Simulation summary

Formula & Space group & Theory & Remark & Result & measured \\
\hline
LiAlO2 & Fd-3m & HSE06 & - & calculated min. direct gap 8.33 eV & - \\
tetragonal AlKSi$_{2}$S$_{6}$ & I4/mcm & HSE06 & - & calculated min. direct gap 4.40 eV & - \\
Ruddlesden-Popper Sr2TiO4 & I4/mmm & HSE06 & - & calculated min. direct gap 3.71 eV; calculated fundamental gap including spin–orbit effects 3.52 eV & optical gap = 3.46 eV (from a Tauc plot for an indirect gap, at an unstated temperature, by diffuse reflectance, on a powder) \\
orthorhombic In$_{2}$SiSe$_{4}$ & I222 & HSE06 & - & calculated min. direct gap 2.31 eV; calculated fundamental gap including spin–orbit effects 1.94 eV & - \\
rhombohedral CaFeGeSb$_{2}$P$_{6}$O$_{24}$ & R3 & r2SCAN+U & - & calculated min. direct gap 0.65 eV & - \\
Lu6WO12 & R-3 & HSE06 & - & calculated min. direct gap 4.42 eV & - \\
orthorhombic YErHoDyO$_{6}$ & Ibca & HSE06 & 4f levels left out & calculated min. direct gap 5.53 eV; calculated fundamental gap including spin–orbit effects 5.49 eV & - \\
Sc2Ga4O9 & P63/mcm & HSE06 & - & calculated min. direct gap 4.53 eV; calculated fundamental gap including spin–orbit effects 4.53 eV & - \\
tetragonal Al$_{3}$Rb$_{6}$H$_{4}$F$_{11}$ & P-42m & HSE06 & - & calculated min. direct gap 7.13 eV; calculated fundamental gap including spin–orbit effects 7.13 eV & - \\
monoclinic W$_{2}$SrO$_{6}$ & C2/m & r2SCAN+U & - & calculated min. direct gap 2.01 eV & - \\
rhombohedral Mo$_{2}$ZnLi$_{2}$O$_{8}$ & R3 & HSE06 & - & calculated min. direct gap 5.74 eV & - \\
trigonal GaTe$_{3}$ & P-3m1 & r2SCAN+D4 & - & calculated min. direct gap 0.18 eV & - \\
rhombohedral SbB$_{3}$S$_{6}$ & R3 & HSE06 & - & calculated min. direct gap 1.88 eV; calculated fundamental gap including spin–orbit effects 1.60 eV & - \\
Sn(SO4)2 & Pc & HSE06 & - & calculated min. direct gap 4.71 eV; calculated density 3.44 g cm⁻³; energy above the convex hull of competing phases 8 meV atom⁻¹ & - \\
orthorhombic W$_{3}$ZrSr$_{2}$Ba$_{2}$O$_{6}$N$_{6}$ & Amm2 & HSE06 & - & calculated min. direct gap 3.34 eV; calculated fundamental gap including spin–orbit effects 1.75 eV & - \\
rhombohedral Y$_{3}$BiC$_{6}$N$_{12}$ & R3 & HSE06 & - & calculated min. direct gap 4.38 eV & - \\
tetragonal Pd$_{3}$Ca$_{2}$O$_{5}$ & P4$_{2}$/nmc & HSE06 & - & calculated min. direct gap 2.10 eV; calculated fundamental gap including spin–orbit effects 1.92 eV & - \\
monoclinic Mo$_{2}$PtO$_{8}$ & C2/c & HSE06 & - & calculated min. direct gap 2.54 eV; calculated density 6.45 g cm⁻³; energy above the convex hull of competing phases 78 meV atom⁻¹ & - \\
AgGaTe2 & Pna21 & HSE06 & - & calculated min. direct gap 1.35 eV & AgGaTe2 (chalcopyrite, I-42d): band gap = 1.35 eV \\
monoclinic germanium arsenide & C2/c & HSE06 & - & calculated min. direct gap 1.83 eV; calculated fundamental gap including spin–orbit effects 1.77 eV & GeAs (monoclinic layered, C2/m): band gap = 0.8 eV (single crystal, 77 K, scanning tunnelling spectroscopy) \\
GaI3 & Cmc21 & HSE06 & - & calculated min. direct gap 3.36 eV; calculated fundamental gap including spin–orbit effects 2.92 eV & - \\
tetragonal In$_{2}$Sr$_{3}$BaO$_{6}$Cl$_{2}$ & P-42$_{1}$m & HSE06 & - & calculated min. direct gap 3.68 eV; calculated fundamental gap including spin–orbit effects 3.68 eV & - \\
Zn5In4Ga4S17 & I-4 & HSE06 & - & calculated min. direct gap 2.90 eV; calculated fundamental gap including spin–orbit effects 2.88 eV & - \\
orthorhombic MoCu$_{2}$O$_{4}$ & Cmc2$_{1}$ & r2SCAN+U & - & calculated min. direct gap 1.21 eV & - \\